With LDA, we obtain for Pt2RhFe5 (I4/mmm, no. 139) ((001) biaxial strain, ε = +2%) an electronic density of states near the Fermi level (within about 0.2 eV) of 1.365 states/eV per atom, an electron spin polarization in an energy window around EF of -7.24 % and a highest spin magnetic moment among all atomic sites of 2.593 μB. Calculations on Al3Rh4Mg (Cmmm, no. 65) ((001) biaxial strain, ε = +1.5%) with rSCAN yield an electronic density of states near the Fermi level (within about 0.2 eV) of 0.177 states/eV per atom. Calculations on AlNb4Mo5 (P4/mmm) with r2SCAN+rVV10 yield an electronic density of states near the Fermi level (within about 0.2 eV) of 0.748 states/eV per atom. With PBEsol, we obtain for CuRh (P3m1, no. 156) (2 GPa) an electronic density of states near the Fermi level (within about 0.2 eV) of 1.061 states/eV per atom and a ⟨vF⟩ of 3.347 10⁵ m/s. Calculations on Al3PtNi2 (P3m1, no. 156) ((10-10) plane strained biaxially by +1%, remaining dimensions unchanged) with r2SCAN+SOC yield an electronic density of states near the Fermi level (within about 0.2 eV) of 0.471 states/eV per atom. Calculations on HgFe5 (Cmmm, no. 65) with HISS yield an electronic density of states near the Fermi level (within about 0.2 eV) of 0.358 states/eV per atom, an electron spin polarization in an energy window around EF of -37.74 % and a highest spin magnetic moment among all atomic sites of 3.405 μB. Calculations on Ga2AlN2As (P3m1) with TM (remark: doubtful: the cell isn't fully relaxed) yield an electronic density of states near the Fermi level (within about 0.2 eV) of 0.155 states/eV per atom. With r2SCAN+SOC, we obtain for W3VTi2 (P4/mmm, no. 123) an electronic density of states near the Fermi level (within about 0.2 eV) of 1.336 states/eV per atom. With optPBE-vdW, we obtain for NbV4Rh5 (P4/mmm) (-1.2% uniaxial strain along [100]) an electronic density of states near the Fermi level (within about 0.2 eV) of 1.074 states/eV per atom. Calculations on Ge4SiC5 (Cm) (+1.5% uniaxial strain along [010]) with GFN1-xTB (tight binding) yield an electronic density of states near the Fermi level (within about 0.2 eV) of 0.115 states/eV per atom. With HSE06, we obtain for MoVN2 (P-6m2, no. 187) an electronic density of states near the Fermi level (within about 0.2 eV) of 0.385 states/eV per atom and a ⟨vF⟩ of 5.261 10⁵ m/s. With TM, we obtain for GaIn3O (Pm-3m, no. 221) (with the lattice vectors of Y3GaO) an electronic density of states near the Fermi level (within about 0.2 eV) of 0.526 states/eV per atom. Calculations on MnLaGe (P4/nmm, no. 129) (ε_[001] = -2%, uniaxial) with LDA yield an electronic density of states near the Fermi level (within about 0.2 eV) of 1.147 states/eV per atom, an electron spin polarization in an energy window around EF of -43.73 %, a highest spin magnetic moment among all atomic sites of 1.387 μB, an E_MCA (positive: easy axis, negative: easy plane) of 0.164 meV atom⁻¹, a magnetocrystalline anisotropy constant K (K > 0 for an easy axis) of 1.347 MJ/m³ and an atomic orbital magnetic moment (most magnetic element) of 0.022 μB. Measurements on unstrained MnLaGe (P4/nmm) find an ordered moment of 3.58 μB (for Mn, 2 K, neutron powder diffraction). Calculations on Pd5Fe3 (P4/mmm, no. 123) with LDA yield an electronic density of states near the Fermi level (within about 0.2 eV) of 0.726 states/eV per atom, an electron spin polarization in an energy window around EF of -50.53 % and a highest spin magnetic moment among all atomic sites of 2.936 μB. With r2SCAN, we obtain for Ru2ReY2 (Immm, no. 71) an electronic density of states near the Fermi level (within about 0.2 eV) of 0.585 states/eV per atom, a Hill shear modulus of 43.60 GPa, a VRH-averaged elastic modulus E of 119.2 GPa, a Poisson's ratio from the Hill-averaged bulk and shear moduli of 0.366, a longitudinal wave velocity of the polycrystalline aggregate of 4.711 km s⁻¹ and an isotropic aggregate VS of 2.163 km s⁻¹. With LDA, we obtain for CaPb3 (Pm-3m) (remark: doubtful) an electronic density of states near the Fermi level (within about 0.2 eV) of 0.471 states/eV per atom and a ⟨vF⟩ of 4.910 10⁵ m/s.